First-principles data

Q: What does rev-vdW-DF2 give for Cl2Cr (Pnnm)?
A: The average volume per atom is 22.0 Å^3/atom.
Experiment gives it a volume of 23.00 Å³/atom (diffraction).